[DFT-PBEsol] N4TaV3 in Cmm2: volume = 9.0 Å³/atom
[DFT-r2SCAN] AsIn3P2 in Pmm2: hole mass (harmonic mean over directions) = 0.129 m_e
[rigid-ion Morse (force field)] O8SnTi3 in P-43m: lowest optical phonon at the zone centre (negative if imaginary) = -311.5 cm⁻¹
[DFT-PBEsol] AgAl3Pd3 in Imm2: volume = 14.9 Å³/atom
[MACE-MPA-0 (machine-learned potential)] Ca2LaNbO6 in R3: elastic constant C44 = 44.13 GPa, Poisson's ratio (Hill average) = 0.315, longitudinal speed of sound in a polycrystal = 6.136 km/s, transverse speed of sound in a polycrystal = 3.190 km/s, elastic Debye temperature = 432.5 K
[HSE12s] Zr4Nb4AlGa3 in Amm2: density of states within about 0.4 eV of the Fermi level = 0.676 states/eV per atom
[optPBE-vdW] Se3Sn2TeZn2 in Cm: computed smallest direct gap = 0.650 eV
[TPSS] CuGaPdRu in Pmmm: density of states within about 0.2 eV of the Fermi level = 0.793 states/eV per atom, mean Fermi velocity = 2.935 10⁵ m/s
[B3PW91] CdMgO6Sn2 in R3: computed smallest direct gap = 3.533 eV
[DFT-PBEsol] BCo2Ga2La in P4/mmm, shear strain of +2.25% between the [100] and [001] directions: net magnetic moment = 0.23 μB/atom
[r²SCAN+D3(BJ)] Ti2TaS5Se in P3m1, at 1.5 GPa: change in volume = -3.389 %
[DFT-PBEsol] Hg2MgMnTe4 in P-4m2 (remark: not the ground state): transverse speed of sound in a polycrystal = 1.407 km/s, elastic Debye temperature = 147.1 K
[HSE06+D3] Cu2GeCl6 in R-3: lowest optical phonon at the zone centre (negative if imaginary) = 47.12 cm⁻¹
[LDA (VWN)] Co2PdPt in P4/mmm: computed band gap = 0.00 eV
[DFT-r2SCAN] zinc-blende AlAs: mean lattice thermal conductivity at 300 K = 100.4 W/(m K), mean lattice thermal conductivity at 300 K with a single isotope of each element = 100.4 W/(m K); vs experiment: thermal conductivity = 0.91 W/(cm K)
[DFT-r2SCAN] CaGa6Ni in P4/mmm: phonon-limited resistivity at 300 K = 14.2 μΩ cm
[DFT-PBEsol] orthorhombic NiSi in Pnma, (100) biaxial strain, ε_∥ = +2%, ε_⊥ = 0: energy relative to the unstrained cell = 11.66 meV/atom, mean in-plane stress, positive in tension = 7.421 GPa
[r²SCAN+D3(BJ)-ATM] Ga2Se2S in Cm, -1.5% biaxial strain in the (100) plane: volume = 21.9 Å³/atom
[PBEsol+U] LiMgO4V in Cmcm, pressure: 5 GPa: volume = 10.4 Å³/atom; vs experiment: LiMgO4V (Cmcm) at ambient pressure: volume = 10.80 Å³/atom (293 K, diffraction)
[rSCAN] BaN2Sn in I-42d: computed band gap = 1.91 eV
[DFT (LDA)] BaBi2S4 in R-3m: formation energy = -1.01 eV/atom
[DFT-HSE06] Ca3O7Sn2 in Cmmm: computed band gap = 3.55 eV
[DFT-r2SCAN] K4SeTe in R-3m: volume = 41.6 Å³/atom
[WC] Cs3F2I in P-3m1: volume = 33.9 Å³/atom
[PET-OMAD-S+D3(BJ) (machine-learned potential)] cubic Na3PSe4 in I-43m: volume = 21.8 Å³/atom
[DFT-HSE06] LiVI3 in P63/mmc (remark: not the ground state): formation energy = -1.04 eV/atom
[DFT-HSE06] Ba3Ga2O6 in I4/mmm: computed smallest direct gap = 2.950 eV
[DFT (LDA)] Ba4BiTe2I in I4/mmm: hole mass (harmonic mean over directions) = 0.308 m_e
[DFT-PBEsol] CaHf2N4Sr in P4mm, under biaxial strain of +1.6% in the (001) plane: lowest optical phonon at the zone centre (negative if imaginary) = -90.40 cm⁻¹, mean electronic relative permittivity = 6.886, long-wavelength refractive index (mean over directions) = 2.624
[DFT-HSE06] GeNiRh2 in P4/mmm: density of states within about 0.2 eV of the Fermi level = 0.689 states/eV per atom, mean Fermi velocity = 3.810 10⁵ m/s
[DFT-HSE06] GaI4Y in C2/m: computed smallest direct gap = 1.872 eV
[HISS] SiSn2Ti3Zr3 in P-62m: computed band gap = 0.00 eV